DFT results

Formula & Space group & measured & Theory & K$_0$ [GPa] \\
\hline
awaruite (FeNi$_3$) & - & - & PBEsol & 225 \\
Cr2O3 & R-3c & bulk modulus 231 GPa (powder, X-ray diffraction under hydrostatic compression) & PBEsol, Reuss's bound at 300 K, on the crystal relaxed again in that & 213 \\